Calculated properties

| Crystal | Symmetry | Case | Functional | Volume per atom [Å3/atom] | experiment |
|---|---|---|---|---|---|
| trigonal Hf3Pt2SSe9 | P3m1 | +0.5% uniaxial strain parallel to [1-100] | r2SCAN+rVV10 | 24 | - |
| tetragonal BeCd4Se5 | I-4 | under an applied pressure of 2 GPa | DFT (PBEsol) | 25 | - |
| CmNi2 | Fd-3m | - | r2SCAN meta-GGA | 15 | - |
| cubic WMo | Fd-3m | - | PET-OMAD-S (machine-learned potential) | 16 | - |
| Al5P2AsSb2 | R3m | -1% biaxial strain in the (0001) plane | PET-OMat-S (machine-learned potential) | 25 | - |
| Ti4Pt4SiGe3 | P-43m | - | mBEEF | 17 | - |
| cubic ScZrRuIr | F-43m | - | HSE06 hybrid DFT | 17 | - |
| Ti3CuZn2 | P4/mmm | - | r2SCAN+rVV10 | 15 | - |
| zinc blende SiGe | - | under an applied pressure of 6 GPa | Tersoff (force field) | 20 | - |
| post-aragonite strontium carbonate | Pmmn | - | MS-PBEl | 12 | SrCO3 (Pnma): volume 12.95 Å³/atom (diffraction) |
| trigonal Ca2Ag3 | P-3m1 | - | r2SCAN meta-GGA | 26 | - |
| CuPt-ordered InAlP2 | R3m | at 1.5 GPa | DFT (PBEsol) | 22 | - |